SnPb2S3 (space group No. 139) | PET-MAD-S 1.6 (machine-learned potential) | volume 26.1 Å³ per atom
SrTiO3 (space group P4mm) | GW (G0W0@PBE) | calculated band gap 3.36 eV [measured: SrTiO3 (perovskite): band gap = 3.2 eV (indirect, approximate)]
ZrO2 (space group P42/nmc) | PBE | bulk modulus 165 GPa [measured: ZrO2 (ZrO2 type, 7-coordinated, P21/c): bulk modulus = 210 GPa]
Cs2Li2SiO4 (space group No. 2), -1.2% isotropic strain within the (100) plane | PBE | hole mass (harmonic mean over directions) 4.118 m_e | energy relative to the unstrained cell 1.335 meV/atom | mean in-plane stress, positive in tension -0.895 GPa
Hf3Zr2N5 (space group No. 166), +2% equibiaxial strain in (0001), other strain components zero | PBE (remark: doubtful) | energy relative to the unstrained cell 16.77 meV/atom
CoNbSi2 (space group No. 47) | optB86b-vdW | density of states within about 0.2 eV of the Fermi level 0.760 states/eV per atom | mean Fermi velocity 3.038 10⁵ m/s
NiO (space group No. 131), -1% [100] uniaxial strain | SevenNet-l3i5 (machine-learned potential) | volume 11.3 Å³ per atom [measured: unstrained NiO (Fm-3m): volume = 9.08 Å³/atom (diffraction)]
Ti3TaCo12 (space group R-3m), -1.2% biaxial strain in the (0001) plane | EAM (force field) | volume 12.4 Å³ per atom
YTaO4 (space group No. 12), -1% [100] uniaxial strain | PBE | lattice constant a 13.44 Å | lattice constant b 4.007 Å | lattice constant c 7.188 Å | density 5.971 g/cm³ | mean distance to the nearest neighbour 1.982 Å | shortest distance from Ta to its first shell of neighbours 1.846 Å [measured: unstrained YTaO4 (phase not stated): density = 7.5 g/cm³ (Nb-activated phosphor)]
Co3Fe (space group No. 221) | SevenNet-l3i5 (machine-learned potential) | shear modulus (Hill average) 74.45 GPa | Young's modulus (Hill average) 200.0 GPa | elastic constant C11 253.2 GPa | elastic constant C12 192.6 GPa | elastic constant C44 133.7 GPa | Poisson's ratio (Hill average) 0.343
BaAl2TiO6 (space group No. 123) | HSE06 | calculated smallest direct gap 1.727 eV
MgZnHfSnO6 (space group R3) | GW (G0W0@PBE) | calculated smallest direct gap 5.006 eV